First-principles data

When CsNaPH in No. 156 is calculated with HSE06 hybrid DFT, the calculated band-gap energy is 1.89 eV.

When Lu5YO9 in No. 157 is calculated with HSE06 hybrid DFT, the calculated smallest valence-to-conduction band gap at the same k-point is 5.579 eV.

We ran HSE06 hybrid DFT on YC2 in No. 191 and found that its heat of formation is 0.79 eV per atom. When YC2 (I4/mmm) is measured, the formation enthalpy is -90.9 kJ/mol (give or take 0.059, at 298 K, by Knudsen effusion mass spectrometry).

When NiPt3Si8 in No. 221 is calculated with MACE-MPA-0 (machine-learned potential), the softest optical mode frequency at q = 0 (negative if unstable) is 38.62 cm⁻¹.

When Ti2Ge5C7 in R3m (-1.2% biaxial strain in the (0001) plane) is calculated with r2SCAN0, the calculated smallest valence-to-conduction band gap at the same k-point is 2.961 eV.

When In2GaAl3As4Sb2 in No. 8 is calculated with HISS+SOC, the electron effective mass m* is 0.10 m0.

We ran r2SCAN meta-GGA on Sb2Ti4O11 in No. 12 and found that its calculated band-gap energy is 2.20 eV.

We ran MS0 on InAlBP3 in P3m1 and found that its atomic volume is 19.2 Å^3/atom.

When CsMgN3O6 in R3 is calculated with SevenNet-0 (machine-learned potential), the heat of formation is -0.93 eV per atom.

When Co3Al2Ge2 in No. 71 ((100) plane strained biaxially by +1%) is calculated with r2SCAN meta-GGA, the atomic volume is 12.8 Å^3/atom.

When PbGeSi8 in No. 160 is calculated with r2SCAN meta-GGA (remark: metallic, and in good metals electrons carry most of the heat; the lattice part leaves out scattering by electrons, so may be too high), the softest optical mode frequency at q = 0 (negative if unstable) is 42.55 cm⁻¹, the average κL at 300 K is 28.68 W m⁻¹ K⁻¹, the basal-plane (⊥ c) lattice thermal conductivity at T = 300 K is 40.27 W m⁻¹ K⁻¹ and the average κL at 300 K (isotopically pure) is 31.15 W m⁻¹ K⁻¹.

We ran r2SCAN+D3(BJ)-ATM on B8 MgTe (under +3% shear between [1-100] and [11-20]) and found that its strain energy is 1.834 meV per atom and its shear stress component is 0.756 GPa.

When SbLaO3 in No. 160 is calculated with r2SCAN meta-GGA, the Debye temperature from elastic constants is 212.5 K.

We ran r2SCAN+D3(BJ) on ordered ScSbS1.5Te1.5 in No. 166 and found that its heat of formation is -1.09 eV per atom.

We ran r2SCAN+D3(BJ) on TiSnS2Te2 in P3m1 (remark: without LO-TO splitting) and found that its top zone-centre optical mode is 340 cm⁻¹.

When LiMgP in P63mc is calculated with r2SCAN meta-GGA (remark: doubtful), the electron effective mass m* is 0.52 m0.

We ran r2SCAN+rVV10 on K2PbSe2O8 in No. 166 and found that its heat of formation is -1.39 eV per atom.

When MgLuNS in P4/mmm is calculated with WC, the hole eff. mass (directional harmonic avg.) is 0.296 m0.

We ran r2SCAN meta-GGA on MgCu2SnSe4 in I-4 (remark: doubtful: the gap is so narrow that the bands may be inverted) and found that its electron effective mass m* is 0.06 m0.

We ran DFT (PBEsol) on SrMg2N2 in P-3m1 and found that its atomic volume is 14.2 Å^3/atom.

We ran HSE06 hybrid DFT on Ba2SH2 in I4/mmm and found that its calculated band-gap energy is 3.31 eV.

We ran PET-OMat-S (machine-learned potential) on SrCaZnGa in No. 38 (remark: doubtful: it relaxed to a cell whose proportions differ from the given one's by over 8%) and found that its Hill-averaged shear modulus GH is 13.05 GPa, its Hill Young's modulus EH is 33.64 GPa, its Hill-averaged Poisson ratio is 0.289, its vL (polycrystal) is 3.434 km s⁻¹, its aggregate shear-wave velocity VS is 1.872 km s⁻¹ and its Debye temperature from elastic constants is 201.7 K.

When MgCdZn2S4 in I-42m (+1.5% uniaxial strain along [110]) is calculated with r2SCAN meta-GGA, the softest optical mode frequency at q = 0 (negative if unstable) is 77.34 cm⁻¹, the orientationally averaged electronic relative permittivity εr,∞ is 4.972 and the n_avg (long-wavelength limit, mean over directions) is 2.230.

When NaCuC2 in No. 123 ((110) plane strained biaxially by +1%) is calculated with r2SCAN+D4, the softest optical mode frequency at q = 0 (negative if unstable) is 99.77 cm⁻¹.